DFT results

GGA-PBEsol gives Ni₉InSn₂ (P4/mmm) a theoretical band gap of 0.0 eV.
PET-OMat-S (machine-learned potential) predicts that NaCl-type YS has a longitudinal speed of sound in a polycrystal of 5.210 km/s, a transverse speed of sound in a polycrystal of 2.410 km/s and an elastic Debye temperature of 292.5 K. Experiment gives it a longitudinal speed of sound of 5.79 km/s (from the elastic constants, on a single crystal), a transverse speed of sound of 3.181 km/s (single crystal, isotropic average of ultrasonic single-crystal elastic constants) and a Debye temperature of 370 K (from elastic constants, calculated from measured sound velocities, sound velocity).
PET-OMat-S (machine-learned potential) predicts that Mn₁₆PbGe (C2/m) has a bulk modulus of 175 GPa.
OFR2 predicts that Pt₄Cu₃Al (I4/mmm) (-2% biaxial strain in the (001) plane) has a density of states within about 0.2 eV of the Fermi level of 0.418 states/eV per atom.
HSE06 hybrid DFT predicts that Ti3V3MoFe (R-3) has a theoretical band gap of 0.0 eV.
AM05 predicts that BaSrScFeO6 (F-43m) (remark: not the ground state; doubtful: it includes the strain energy of another functional's geometry) has an energy of formation of -2.7 eV/atom.
MACE-MPA-0 (machine-learned potential) predicts that Y₂PN₂ (I4/mmm) (remark: doubtful: the cell is unstable against strain in DFT) has an elastic constant C11 of 87.42 GPa, an elastic constant C12 of 47.24 GPa, an elastic constant C13 of 43.66 GPa, an elastic constant C33 of 52.17 GPa and an elastic constant C44 of -2.42 GPa.
GGA-PBEsol predicts that cubic V₄GaS₈ (+1.5% biaxial strain in the (001) plane, other dimensions held) has a density of states within about 0.4 eV of the Fermi level of 0.653 states/eV per atom, an energy relative to the unstrained cell of 4.420 meV/atom and a mean in-plane stress, positive in tension of 2.872 GPa.
AM05+U gives Cu2GeSn3O6 (Cm) a mean electron mass of 0.27 m_e.
r2SCAN meta-GGA predicts that MnRhZn₆ (Fm3̄m) has a lattice constant a of 7.587 Å, a density of 8.367 g/cm³ and a mean distance to the nearest neighbour of 2.682 Å.
TASK gives NaTiSe₄ (P2₁/c) (+3% biaxial strain in the (010) plane) a theoretical band gap of 1.5 eV.
GGA-PBEsol gives Ga₅AgSeS₇ (R3m) an energy of formation of -0.5 eV/atom.
SCAN+rVV10 gives Hf₄ZrS₉Te (P3m1) (-0.5% biaxial strain in the (0001) plane) a density of states within about 0.4 eV of the Fermi level of 0.170 states/eV per atom.
r2SCAN meta-GGA gives TiNb₄C₄ (I4/m) (+1% uniaxial strain along [110]) a volume of 12 Å³/atom.
r2SCAN meta-GGA predicts that Hf₃ZrSi₂Te₂ (P3m1) has an elastic constant C33 of 179.5 GPa, an elastic constant C44 of 99.12 GPa, a Poisson's ratio (Hill average) of 0.260, a longitudinal speed of sound in a polycrystal of 4.582 km/s, a transverse speed of sound in a polycrystal of 2.611 km/s and an elastic Debye temperature of 309.7 K.
GGA-PBEsol gives PbSnBi₂ (I4̄2d) a volume of 43 Å³/atom.
r2SCAN meta-GGA predicts that MoCo5Pt6 (Immm) (remark: doubtful: it includes the strain energy of another functional's geometry) has an energy of formation of -0.2 eV/atom.
GGA-PBEsol predicts that PbMoSe4 (P-1) has a shear modulus (Hill average) of 15.90 GPa, a Young's modulus (Hill average) of 41.86 GPa, a Poisson's ratio (Hill average) of 0.317, a longitudinal speed of sound in a polycrystal of 2.938 km/s, a transverse speed of sound in a polycrystal of 1.523 km/s and an elastic Debye temperature of 173.6 K.
r2SCAN meta-GGA predicts that Ca₂In₆SiGe (Amm2) has an energy of formation of -0.2 eV/atom.
GGA-PBEsol gives Zn5S3Se2 (Cm) a hole mass (harmonic mean over directions) of 0.315 m_e.
GGA-PBEsol predicts that Cs₂CuAuC₄ (P4/mmm) has a shear modulus (Hill average) of 14.29 GPa, a Young's modulus (Hill average) of 37.27 GPa, an elastic constant C11 of 24.08 GPa, an elastic constant C12 of 14.87 GPa and an elastic constant C13 of 0.21 GPa.
GGA-PBEsol gives Ni3Pd (I4/mmm) an elastic constant C13 of 176.6 GPa, an elastic constant C33 of 301.1 GPa, an elastic constant C44 of 127.3 GPa, a largest spin moment on one atom of 0.745 μB, a Poisson's ratio (Hill average) of 0.311 and a longitudinal speed of sound in a polycrystal of 5.823 km/s.
r2SCAN meta-GGA predicts that AlB₄NP₄ (R3m) (at 10 GPa) has a density of 3.110 g/cm³, a mean distance to the nearest neighbour of 1.865 Å, a shortest distance from P to its first shell of neighbours of 1.891 Å, a longest distance from P to its first shell of neighbours of 1.929 Å and a change in volume of -7.317 %.
r²SCAN+rVV10 gives Hf₃V₂Se₉Te (P3m1) a theoretical band gap of 0.0 eV.